Computed values

crystal, space group, case, theory, result, measured
ordered GaP0.5As0.5, "R3m, #160", -, DFT (PBEsol), unit-cell parameter a 3.923 Å; unit-cell edge length c 38.46 Å; mass per unit volume 4.767 g/cm³; average nearest-neighbor distance ⟨d_NN⟩ 2.385 Å, -
HgMgSeTe, R3m, -, DFT (PBEsol), unit-cell parameter a 4.436 Å; unit-cell edge length c 21.45 Å; mass per unit volume 5.879 g/cm³; average nearest-neighbor distance ⟨d_NN⟩ 2.677 Å; minimum first-shell coordination distance d_min of Hg 2.675 Å; maximum distance from Hg to its first-shell neighbors 2.774 Å, -
GdH3O3, "P6_3/m, #176", (0001)-plane biaxial strain: -0.5%, DFT (PBE), unit-cell parameter a 6.383 Å; unit-cell edge length c 3.634 Å; mass per unit volume 5.395 g/cm³; average nearest-neighbor distance ⟨d_NN⟩ 1.187 Å; minimum first-shell coordination distance d_min of Gd 2.467 Å; maximum distance from Gd to its first-shell neighbors 2.818 Å, "unstrained GdH3O3 (P63/m): density 5.56 g/cm³; unstrained GdH3O3 (P63/m): a = 6.329, c = 3.631 Å (diffraction)"
In3CoSm, "P4/mmm, #123", -, DFT (PBE), unit-cell parameter a 6.906 Å; unit-cell edge length c 6.877 Å, -
Ga5In2P7, "R3m, #160", +3% axial strain in the [1-100] direction, DFT (PBEsol), unit-cell parameter a 4.011 Å; unit-cell edge length c 67.31 Å; mass per unit volume 4.307 g/cm³; average nearest-neighbor distance ⟨d_NN⟩ 2.378 Å; minimum first-shell coordination distance d_min of In 2.485 Å; maximum distance from In to its first-shell neighbors 2.539 Å, -
InGaTe2, I222, -3% biaxial strain in the (001) plane, DFT (PBE), unit-cell parameter a 6.796 Å; length of lattice vector b 8.146 Å; mass per unit volume 6.025 g/cm³; average nearest-neighbor distance ⟨d_NN⟩ 2.876 Å; minimum first-shell coordination distance d_min of Te 2.679 Å; maximum distance from Te to its first-shell neighbors 2.835 Å, -
Cu3MgO4, "P-43m, #215", 12 GPa, DFT (PBE), unit-cell parameter a 4.441 Å; mass per unit volume 5.290 g/cm³; average nearest-neighbor distance ⟨d_NN⟩ 1.922 Å; minimum first-shell coordination distance d_min of O 1.921 Å; maximum distance from O to its first-shell neighbors 1.930 Å; relative volume variation -7.650 %, -
HfAl2CaO6, "Imm2, #44", 12 GPa, DFT (PBEsol), unit-cell parameter a 5.106 Å; length of lattice vector b 7.238 Å; unit-cell edge length c 5.093 Å; mass per unit volume 6.502 g/cm³; average nearest-neighbor distance ⟨d_NN⟩ 1.906 Å; minimum first-shell coordination distance d_min of Hf 2.050 Å, -
η2-CuAl, -, +1.6% axial strain in the [100] direction, DFT (PBEsol), unit-cell parameter a 12.16 Å; length of lattice vector b 4.062 Å; unit-cell edge length c 6.876 Å; mass per unit volume 5.435 g/cm³; average nearest-neighbor distance ⟨d_NN⟩ 2.455 Å; minimum first-shell coordination distance d_min of Cu 2.398 Å, "unstrained CuAl (η, C2/m): density 5.31 g/cm³"
AgSbS2, "Pmmm, #47", (001)-plane biaxial strain: +0.8%, DFT (PBEsol), unit-cell parameter a 3.536 Å; length of lattice vector b 3.784 Å; unit-cell edge length c 7.164 Å; mass per unit volume 5.088 g/cm³; average nearest-neighbor distance ⟨d_NN⟩ 2.496 Å; minimum first-shell coordination distance d_min of Sb 2.692 Å, "unstrained AgSbS2 (miargyrite, C2/c): density 5.25 g/cm³"
LiOH, "P4/nmm, #129", (001)-plane biaxial strain: -2%, r2SCAN+D3(BJ), unit-cell parameter a 3.406 Å; unit-cell edge length c 4.158 Å; mass per unit volume 1.649 g/cm³; average nearest-neighbor distance ⟨d_NN⟩ 1.280 Å; minimum first-shell coordination distance d_min of Li 1.916 Å; maximum distance from Li to its first-shell neighbors 1.916 Å, "unstrained LiOH (P4/nmm): a = 3.553, c = 4.348 Å, density 1.43 g/cm³"
MnCa3O4, "C2/m, #12", (010)-plane biaxial strain: +0.5%, DFT (PBEsol), unit-cell parameter a 10.98 Å; length of lattice vector b 3.309 Å; unit-cell edge length c 5.771 Å; mass per unit volume 3.844 g/cm³; average nearest-neighbor distance ⟨d_NN⟩ 2.313 Å; minimum first-shell coordination distance d_min of O 2.282 Å, -